Measurements on Y2Si2O7 (C2/m) find a thermal conductivity of 6.3 W/(m K) (polycrystal, 295 K, steady-state thermoreflectance). beta-Y2Si2O7 [C2/m] (temperature: 300) was studied in DFT (r2SCAN), where its lattice thermal conductivity in its best direction at 300 K by the Boltzmann equation in r2SCAN equals 11.30 W/(m K), its mean lattice thermal conductivity with one isotope of each element at 300 K by the Boltzmann equation in r2SCAN equals 8.84 W/(m K), its share of the heat-carrying phonons' scattering that is by four-phonon collisions at 300 K by the Boltzmann equation in r2SCAN equals 13.6 %, its free path beyond which half of the heat is carried at 300 K by the Boltzmann equation in r2SCAN equals 37.8 nm, its lattice thermal conductivity along a at 300 K by the Boltzmann equation in r2SCAN equals 11.29 W/(m K) and its lattice thermal conductivity along b at 300 K by the Boltzmann equation in r2SCAN equals 6.38 W/(m K).

Within r2SCAN+rVV10, the cesium sodium tin antimonide CsNaSn2Sb2 [R-3m, #166] is found to have a lattice thermal conductivity in its best direction at 300 K by the Boltzmann equation in r2SCAN of 1.18 W/(m K).

Within DFT (r2SCAN), LiLu2AgMg8S12 [Pm, #6] is found to have a lattice thermal conductivity in its best direction at 300 K by the Boltzmann equation in r2SCAN of 1.62 W/(m K).

Within r2SCAN+rVV10, ordered Mg0.5Cd0.5Sb2 [F222, #22] (temperature: 300) is found to have a lattice thermal conductivity in its best direction at 300 K by the Boltzmann equation in r2SCAN of 2.93 W/(m K), a mean lattice thermal conductivity with one isotope of each element at 300 K by the Boltzmann equation in r2SCAN of 2.36 W/(m K), a share of the heat-carrying phonons' scattering that is by four-phonon collisions at 300 K by the Boltzmann equation in r2SCAN of 14.0 %, a free path beyond which half of the heat is carried at 300 K by the Boltzmann equation in r2SCAN of 46.0 nm, a lattice thermal conductivity along a at 300 K by the Boltzmann equation in r2SCAN of 2.43 W/(m K) and a lattice thermal conductivity along b at 300 K by the Boltzmann equation in r2SCAN of 1.67 W/(m K).

Within DFT (r2SCAN), SrBeSbF [P4/nmm] (temperature: 300) is found to have a lattice thermal conductivity in its best direction at 300 K by the Boltzmann equation in r2SCAN of 7.53 W/(m K), a mean lattice thermal conductivity with one isotope of each element at 300 K by the Boltzmann equation in r2SCAN of 6.24 W/(m K), a share of the heat-carrying phonons' scattering that is by four-phonon collisions at 300 K by the Boltzmann equation in r2SCAN of 9.9 %, a free path beyond which half of the heat is carried at 300 K by the Boltzmann equation in r2SCAN of 16.4 nm, a lattice thermal conductivity along a at 300 K by the Boltzmann equation in r2SCAN of 7.53 W/(m K) and a lattice thermal conductivity along b at 300 K by the Boltzmann equation in r2SCAN of 7.53 W/(m K).

Within DFT (r2SCAN), ordered BeSe0.5S0.5 [P-4m2, #115] (temperature: 300) is found to have a lattice thermal conductivity in its best direction at 300 K by the Boltzmann equation in r2SCAN of 85.89 W/(m K), a mean lattice thermal conductivity with one isotope of each element at 300 K by the Boltzmann equation in r2SCAN of 99.56 W/(m K), a share of the heat-carrying phonons' scattering that is by four-phonon collisions at 300 K by the Boltzmann equation in r2SCAN of 4.4 %, a free path beyond which half of the heat is carried at 300 K by the Boltzmann equation in r2SCAN of 222.5 nm, a lattice thermal conductivity along a at 300 K by the Boltzmann equation in r2SCAN of 85.89 W/(m K) and a lattice thermal conductivity along b at 300 K by the Boltzmann equation in r2SCAN of 85.89 W/(m K).

the magnesium niobium selenide MgNb4Se8 [F-43m, #216] (temperature: 300) was studied in DFT (r2SCAN), where its lattice thermal conductivity in its best direction at 300 K by the Boltzmann equation in r2SCAN equals 5.94 W/(m K), its mean lattice thermal conductivity with one isotope of each element at 300 K by the Boltzmann equation in r2SCAN equals 6.03 W/(m K), its share of the heat-carrying phonons' scattering that is by four-phonon collisions at 300 K by the Boltzmann equation in r2SCAN equals 3.0 %, its free path beyond which half of the heat is carried at 300 K by the Boltzmann equation in r2SCAN equals 94.4 nm, its lattice thermal conductivity along a at 300 K by the Boltzmann equation in r2SCAN equals 5.94 W/(m K) and its lattice thermal conductivity along b at 300 K by the Boltzmann equation in r2SCAN equals 5.94 W/(m K).

magnesium silicon nitride [P41212, #92] was studied in r2SCAN+rVV10, where its lattice thermal conductivity in its best direction at 300 K by the Boltzmann equation in r2SCAN equals 44.19 W/(m K).

Within DFT (r2SCAN), ZnGa2SiN4 [Pmn21, #31] (temperature: 300) is found to have a lattice thermal conductivity in its best direction at 300 K by the Boltzmann equation in r2SCAN of 74.42 W/(m K), a mean lattice thermal conductivity with one isotope of each element at 300 K by the Boltzmann equation in r2SCAN of 75.65 W/(m K), a share of the heat-carrying phonons' scattering that is by four-phonon collisions at 300 K by the Boltzmann equation in r2SCAN of 3.0 %, a free path beyond which half of the heat is carried at 300 K by the Boltzmann equation in r2SCAN of 650.7 nm, a lattice thermal conductivity along a at 300 K by the Boltzmann equation in r2SCAN of 72.02 W/(m K) and a lattice thermal conductivity along b at 300 K by the Boltzmann equation in r2SCAN of 67.02 W/(m K).

Within DFT (r2SCAN), chalcopyrite ZnSnN2 [I-42d] (temperature: 300, grain: 20) is found to have a lattice thermal conductivity in its best direction at 300 K by the Boltzmann equation in r2SCAN of 51.86 W/(m K), a mean lattice thermal conductivity with one isotope of each element at 300 K by the Boltzmann equation in r2SCAN of 55.88 W/(m K), a share of the heat-carrying phonons' scattering that is by four-phonon collisions at 300 K by the Boltzmann equation in r2SCAN of 5.0 %, a free path beyond which half of the heat is carried at 300 K by the Boltzmann equation in r2SCAN of 181.8 nm, a lattice thermal conductivity along a at 300 K by the Boltzmann equation in r2SCAN of 46.07 W/(m K) and a lattice thermal conductivity along b at 300 K by the Boltzmann equation in r2SCAN of 46.07 W/(m K).

the copper gold tantalum telluride CuAu2TaTe4 [P-42c, #112] was studied in DFT (r2SCAN), where its lattice thermal conductivity in its best direction at 300 K by the Boltzmann equation in r2SCAN equals 1.97 W/(m K).

Within DFT (r2SCAN), Be2GeSiN4 [P-4m2] (temperature: 300) is found to have a lattice thermal conductivity in its best direction at 300 K by the Boltzmann equation in r2SCAN of 180.76 W/(m K), a mean lattice thermal conductivity with one isotope of each element at 300 K by the Boltzmann equation in r2SCAN of 171.24 W/(m K), a share of the heat-carrying phonons' scattering that is by four-phonon collisions at 300 K by the Boltzmann equation in r2SCAN of 2.0 %, a free path beyond which half of the heat is carried at 300 K by the Boltzmann equation in r2SCAN of 103.0 nm, a lattice thermal conductivity along a at 300 K by the Boltzmann equation in r2SCAN of 180.76 W/(m K) and a lattice thermal conductivity along b at 300 K by the Boltzmann equation in r2SCAN of 180.76 W/(m K).